Task: estimate the optPBE-vdW result for Ni4Sn3Sb [C2/m].
Answer: DOS within ~0.4 eV of EF 0.483 states/eV per atom

Task: estimate the PBEsol result for intermetallic Cu3Mo13 [Amm2] (keeping the Ti3Mo13 lattice).
Answer: DOS within ~0.4 eV of EF 0.848 states/eV per atom

Q: What does LDA give for uranium rhodium germanide (URh2Ge2) [Fmmm]?
A: The DOS within ~0.4 eV of EF is 1.722 states/eV per atom and the max. atomic spin moment ms is 1.867 μB.

Task: estimate the TM result for molybdenum palladium telluride (MoPd5Te) [P4/mmm].
Answer: DOS within ~0.4 eV of EF 0.933 states/eV per atom

Q: What does WC give for intermetallic BaPb3 [R-3m]?
A: The DOS within ~0.4 eV of EF is 0.510 states/eV per atom.

Q: What does PBEsol give for Mn3Sn2 [Pnma] (-0.75% biaxial strain in the (001) plane)?
A: The DOS within ~0.4 eV of EF is 0.942 states/eV per atom, the spin polarization near EF is -5.74 %, the max. atomic spin moment ms is 2.356 μB, the E(ε) − E(0) is 1.329 meV/atom and the average in-plane stress (tensile positive) is -1.881 GPa.
As measured, unstrained Mn3Sn2 (Pnma) has an ordered moment of 3 μB (powder, for Mn, neutron diffraction at low temperature).

Q: What does LDA give for intermetallic Ti3Ru4Ni2Al3 [P3m1]?
A: The DOS within ~0.4 eV of EF is 0.532 states/eV per atom.

Q: What does PBEsol give for thallium tungsten oxide (Tl6WO12) [R-3] (keeping the Bi6WO12 lattice)?
A: The DOS within ~0.4 eV of EF is 0.449 states/eV per atom.

Task: estimate the PBEsol result for intermetallic Hf3Co8Cu [R3m].
Answer: DOS within ~0.4 eV of EF 1.263 states/eV per atom, spin polarization near EF -32.62 % and max. atomic spin moment ms 0.849 μB

Task: estimate the PBEsol result for ordered In4.5Ga0.5Pb [P4/mmm] ((010) plane strained biaxially by +0.5%).
Answer: DOS within ~0.4 eV of EF 0.477 states/eV per atom, E(ε) − E(0) 0.353 meV/atom and average in-plane stress (tensile positive) 0.429 GPa

Q: What does PBEsol give for In12C2P3N [P1] ((001) plane strained biaxially by +2.4%)?
A: The DOS within ~0.4 eV of EF is 0.276 states/eV per atom, the E(ε) − E(0) is 6.000 meV/atom and the average in-plane stress (tensile positive) is 1.991 GPa.

Q: What does r²SCAN give for intermetallic Y3Co7Ni2 [R-3m]?
A: The DOS within ~0.4 eV of EF is 0.951 states/eV per atom, the spin polarization near EF is -58.94 % and the max. atomic spin moment ms is 1.697 μB.

Task: estimate the LDA result for hafnium zirconium vanadium sulfide (HfZr2VS8) [C222].
Answer: DOS within ~0.4 eV of EF 0.398 states/eV per atom, spin polarization near EF 57.99 % and max. atomic spin moment ms 0.899 μB

Task: estimate the r²SCAN result for intermetallic CaPdAgSn2 [C2].
Answer: DOS within ~0.4 eV of EF 0.389 states/eV per atom and total energy with respect to the I-4m2-ordered phase -23.40 meV/atom

Task: estimate the MS-PBEl result for CuAu-I-type PtMn ((100) plane strained biaxially by +2%) (remark: doubtful: the run may have ended in a false, metastable or unconverged electronic or spin state).
Answer: DOS within ~0.4 eV of EF 0.430 states/eV per atom

Q: What does HSE06+D3(BJ) give for TiW3S7Te [P3m1]?
A: The DOS within ~0.4 eV of EF is 0.102 states/eV per atom.

Q: What does r²SCAN give for W5MoN6 [P3m1]?
A: The DOS within ~0.4 eV of EF is 0.647 states/eV per atom.

Task: estimate the PBEsol+SOC result for KFeO3 [Pm-3m] (spins up-up-down).
Answer: DOS within ~0.4 eV of EF 0.612 states/eV per atom, max. atomic spin moment ms 2.402 μB, largest orbital moment magnitude on any atom 0.004 μB and total energy with respect to the ferromagnetically initialised state 151.3 meV per Fe atom

Task: estimate the PBEsol result for intermetallic Co5Ga6 [Immm].
Answer: DOS within ~0.4 eV of EF 0.545 states/eV per atom

Task: estimate the rVV10 result for C12H8Br2AgN4 [P-1] (keeping the C12H8Br2CuN4 lattice) (remark: doubtful: a missing or small moment may come from starting with too little spin, or none).
Answer: DOS within ~0.4 eV of EF 0.104 states/eV per atom

Task: estimate the PBEsol+SOC result for La3Co7Pd2 [R-3m].
Answer: DOS within ~0.4 eV of EF 1.196 states/eV per atom, max. atomic spin moment ms 1.353 μB and largest orbital moment magnitude on any atom 0.098 μB

Q: What does TM give for strontium magnesium iridium silicide (SrMg2Ir4Si4) [I-42m] (P = 5 GPa)?
A: The DOS within ~0.4 eV of EF is 0.373 states/eV per atom.

Q: What does r2SCAN+rVV10 give for C10H6Cl2AuI4N2 [P-1] (-3% biaxial strain in the (001) plane)?
A: The DOS within ~0.4 eV of EF is 0.112 states/eV per atom.

Q: What does r2SCAN-L give for scandium indium gallium nitride (Sc9In2GaN3) [P-3m1] (keeping the Ti9In2GaN3 lattice)?
A: The DOS within ~0.4 eV of EF is 0.380 states/eV per atom.